Computed values

compound & symmetry & case & functional & remark & result & observed \\
\hline
CGe6Si & P3m1, no. 156 & -1.5% biaxial strain in the (0001) plane & HISS & - & calculated band gap 0.00 eV & - \\
Fe4MnSc & F-43m, no. 216 & - & r²SCAN+rVV10 & - & calculated band gap 0.00 eV & - \\
MgIn2Te4 & P-42m & - & HSE06 & without LO-TO splitting & highest zone-center phonon 258 cm-1 & - \\
Br4Cu2Zn & P-42m, no. 111 & - & PBEsol+D3(BJ)-ATM & - & calculated band gap 1.16 eV & - \\
AgCuSiTe4Zn & I-4, no. 82 & - & HSE03+SOC & - & electron effective mass 0.09 m_e & - \\
PbSn & R-3m, no. 166 & - & PET-OMat-S (machine-learned potential) & - & volume 40.2 Å³/atom & - \\
InGaTe5 & Cmc21 & - & PET-MAD-S 1.6+D3(BJ) (machine-learned potential) & - & formation energy -0.30 eV/atom & - \\
In2O4Sr & P2_1, no. 4 & - & HSE06 & - & calculated smallest direct gap 2.978 eV & In2O4Sr (orthorhombic, Pnma): band gap = 3.8 eV (powder, UV-vis diffuse reflectance) \\
I6K2TlY & R3, no. 146 & - & r2SCAN & - & electron effective mass 0.88 m_e & - \\
Lu2Se3 & R-3c, no. 167 & - & r2SCAN & without LO-TO splitting & highest zone-center phonon 204 cm-1 & - \\
In5AlAs6 & P3m1 & - & r²SCAN+SOC & - & formation energy -0.41 eV/atom & - \\
ClLi2RbSe & I4mm, no. 107 & - & vdW-DF2 & - & shear modulus (Hill average) 11.52 GPa; Young's modulus (Hill average) 29.57 GPa; elastic constant C11 51.90 GPa; elastic constant C12 7.63 GPa; elastic constant C13 13.55 GPa & - \\
ordered Zr0.25Ti0.75Si & Cm, no. 8 & +2% uniaxial strain along [100] & r2SCAN & - & longest distance from Zr to its first shell of neighbours 2.891 Å; mean transverse strain -0.504 % & - \\
Mg2SSe & I-42d & - & r2SCAN & - & lattice constant a 5.798 Å; lattice constant c 11.57 Å; density 2.726 g/cm³; mean distance to the nearest neighbour 2.483 Å & - \\
Ba4BiO10Sb3 & P1, no. 1 & - & PBEsol & - & lowest optical phonon at the zone centre (negative if imaginary) 37.66 cm⁻¹; mean electronic relative permittivity 5.222; long-wavelength refractive index (mean over directions) 2.285 & - \\
Ge2PtS3Se3 & Cm, no. 8 & - & LDA & - & electron effective mass 0.42 m_e & - \\
Al2NbO8P & Cmmm, no. 65 & - & r²SCAN+D3(BJ) & without LO-TO splitting & highest zone-center phonon 927 cm-1 & - \\
B2BaHfO6 & R-3, no. 148 & -1% uniaxial strain along [11-20] & HSE06+BSE & - & binding energy of the lowest direct exciton 1.055 eV; energy of the lowest bright exciton 6.082 eV; refractive index at 589 nm with excitons 1.879 & - \\
PZn2 & Fm-3m, no. 225 & - & LDA & - & volume 16.2 Å³/atom & - \\
CaPd2AsP3 & Imm2 & -1.2% biaxial strain in the (001) plane & PBEsol+DMFT & - & calculated band gap 0.00 eV & - \\
Y4P3Se & I4/mmm & - & GAM & - & formation energy -1.15 eV/atom & - \\
Cu3La & R-3m, no. 166 & - & r2SCAN & - & resistivity times mean free path, ρλ (in the basal plane) 10.16 10⁻¹⁶ Ω m²; resistivity times mean free path, ρλ (along c) 20.94 10⁻¹⁶ Ω m² & - \\
AgAuIn2 & Pm, no. 6 & - & HSEsol & - & calculated band gap 0.00 eV & - \\
Ga3AlN2P2 & Cmm2 & - & PBEsol & - & volume 15.2 Å³/atom & - \\
CsHgLiS2 & I-4m2, no. 119 & - & PBEsol & - & elastic Debye temperature 197.8 K & - \\
In2Ga2S2TeSe & Pm & - & r2SCAN & doubtful: it relaxed to a cell whose proportions differ from the given one's by over 8% & calculated band gap 1.77 eV & - \\
Nb11Os & Immm, no. 71 & at 3 GPa & r2SCAN & without LO-TO splitting & highest zone-center phonon 244 cm-1 & - \\
MgSn2Te3 & P-3m1, no. 164 & - & TM & - & formation energy -0.47 eV/atom & - \\
TiAgF6 & P-1 & - & PBEsol & - & volume 14.6 Å³/atom & volume = 14.10 Å³/atom (diffraction) \\
IrO2 & P42/mnm & +2% uniaxial strain along [100], other dimensions held & HSE06 & - & density of states within about 0.2 eV of the Fermi level 0.386 states/eV per atom; energy relative to the unstrained cell 4.722 meV/atom; uniaxial stress, positive in tension 7.120 GPa & - \\
Ni5PdSn2 & I4/mmm, no. 139 & - & PBEsol & - & density of states within about 0.4 eV of the Fermi level 0.817 states/eV per atom; energy of mixing from Pd3Sn and Ni3Sn in the Pm-3m structure 31.16 meV/atom; shear modulus (Hill average) 84.03 GPa; Young's modulus (Hill average) 219.5 GPa; highest zone-centre vibration of the computed cell 278.1 cm⁻¹; Poisson's ratio (Hill average) 0.306 & - \\
Br2ClF6K3 & C2/m, no. 12 & - & HSE06 & - & volume 24.1 Å³/atom & - \\